Computed values

PBE0 gives rhenium tetraboride in P6₃/mmc an elastic constant C33 of 1108 GPa, an elastic constant C44 of 211 GPa and an elastic constant C66 of 255 GPa.

B3LYP gives yttrium nickel borocarbide in I4/mmm an elastic constant C33 of 236 GPa, an elastic constant C44 of 63.9 GPa and an elastic constant C66 of 108 GPa. Measurements on YNi2B2C (I4/mmm) find a C33 of 256.1 GPa (77 K, ultrasonic phase method), a C44 of 64.3 GPa (77 K, ultrasonic phase method) and a C66 of 142 GPa (300 K, ultrasound).

LAK predicts that beryllium in P6₃/mmc has an elastic constant C33 of 404 GPa, an elastic constant C44 of 181 GPa and an elastic constant C66 of 154 GPa. In the lab, Be (P63/mmc) shows a C33 of 336.4 GPa (single crystal, 298 K, adiabatic), a C44 of 162.5 GPa (single crystal, 298 K, adiabatic) and a C66 of 136 GPa (single crystal).

BEEF-vdW gives platinum an elastic constant C33 of 266 GPa, an elastic constant C44 of 56.0 GPa and an elastic constant C66 of 56.0 GPa. Experimentally, it has a C44 of 77 GPa (extrapolated to 0 K).

r²SCAN gives NdB6 in Pm-3m an elastic constant C33 of 486 GPa, an elastic constant C44 of 72.7 GPa and an elastic constant C66 of 72.7 GPa. In experiments on NdB6 (Pm-3m), the C44 is 59 GPa (single crystal, 200 K, ultrasonic).

PBE+U predicts that scheelite-type barium molybdate(VI) in I4₁/a has an elastic constant C33 of 76.8 GPa, an elastic constant C44 of 24.9 GPa and an elastic constant C66 of 28.2 GPa.

PBE predicts that rutile stannic oxide in P4₂/mnm has an elastic constant C33 of 377 GPa, an elastic constant C44 of 84.6 GPa and an elastic constant C66 of 178 GPa. Experimentally, SnO2 (P42/mnm) has a C33 of 449.6 GPa (cassiterite (rutile structure), 298 K), a C44 of 103.1 GPa (cassiterite (rutile structure), 298 K) and a C66 of 207.4 GPa (single crystal).

r²SCAN predicts that CsCl-type caesium bromide in Pm3̄m has an elastic constant C33 of 30.5 GPa, an elastic constant C44 of 8.1 GPa and an elastic constant C66 of 8.1 GPa. Measurements on it find a C44 of 7.5 GPa (CsCl type, single crystal, 298 K).

vdW-DF3-opt2 gives antifluorite dimagnesium plumbide an elastic constant C33 of 62.8 GPa, an elastic constant C44 of 27.6 GPa and an elastic constant C66 of 27.6 GPa. Experiment gives it a C44 of 30.9 GPa.

PBE+D3 predicts that Mn3Al2Si3O12 in Ia-3d (remark: D3 may have made this false) has an elastic constant C33 of 284 GPa, an elastic constant C44 of 82.2 GPa and an elastic constant C66 of 82.2 GPa. In the lab, it shows a C44 of 95.2 GPa (spessartite, garnet, single crystal, 298 K, 95 mol% spessartite).

BLYP predicts that wurtzite AlN in P63mc has an elastic constant C33 of 364 GPa, an elastic constant C44 of 117 GPa and an elastic constant C66 of 131 GPa. Experimentally, it has a C33 of 389 GPa (wurtzite, 298 K), a C44 of 125 GPa (wurtzite, 298 K) and a C66 of 135 GPa (wurtzite, 300 K, obtained as (C11-C12)/2).

optB88-vdW predicts that monoclinic copper germanium sulphide has an elastic constant C33 of 124 GPa, an elastic constant C44 of 26.1 GPa and an elastic constant C66 of 36.8 GPa.

PBE predicts that lanthanum hexaboride in Pm3̄m has an elastic constant C33 of 472 GPa, an elastic constant C44 of 88.9 GPa and an elastic constant C66 of 88.9 GPa. Experimentally, it has a C44 of 90.1 GPa (single crystal, 300 K, sound velocity).

r2SCAN+rVV10 predicts that half-Heusler HfCoSb has an elastic constant C33 of 310 GPa, an elastic constant C44 of 82.4 GPa and an elastic constant C66 of 82.4 GPa.

rVV10 gives α-chromium metal an elastic constant C33 of 457 GPa, an elastic constant C44 of 103 GPa and an elastic constant C66 of 103 GPa. Measurements on Cr (Im-3m) find a C44 of 101 GPa (cubic, single crystal, 298 K, adiabatic).

vdW-DF2 predicts that ruthenium oxide in Pa3̄ has an elastic constant C33 of 403 GPa, an elastic constant C44 of 140 GPa and an elastic constant C66 of 140 GPa. When it is measured, the C44 is 144 GPa (cubic Pa-3, Brillouin scattering).